LAK gives TiGe2SiO8 (Cmmm) (remark: doubtful: it includes the strain energy of another functional's geometry) an E_form of -2.48 eV per atom.
DFT (PBEsol) gives strontium metaplumbate (Imma) an E_form of -1.81 eV per atom. As measured, SrPbO3 (Pnma) has a formation enthalpy of -949.4 kJ/mol (powder, 298.15 K, isoperibol solution calorimetry in 6M HCl).
MS2 gives VBAsO (P4/nmm) (remark: doubtful: it includes the strain energy of another functional's geometry) an E_form of -0.52 eV per atom.
DFT-LDA gives CaLu3Se4 (Cmmm) (remark: doubtful: it includes the strain energy of another functional's geometry) an E_form of -1.77 eV per atom.